Computed values

- As4 Au4 Bi3 Pd4 Sb1 Sr4 (I4mm): r2SCAN+SOC (remark: doubtful: it includes the strain energy of another functional's geometry) ΔEf -0.61 eV/atom
- Mg1 S4 Sc1 Ti1 (Imma), V_{Mg}[0] defect, 28-atom cell: HISS total magnetic moment per cell 2 Bohr magnetons, largest local magnetic moment (spin contribution) 0.504 Bohr magnetons
- rhombohedral InSe: r2SCAN+D3(BJ) ΔEf -0.66 eV/atom; vs observed: formation enthalpy = -118 kJ/mol (powder, 298 K, standard enthalpy from Barin's thermochemical tables)
- O2 Ru1 (C2/m), (100) facet, 20.7 Å film: rev-vdW-DF2 work function 5.91 eV; vs observed: O2 Ru1 (tetragonal, P42/mnm): work function = 5.2 eV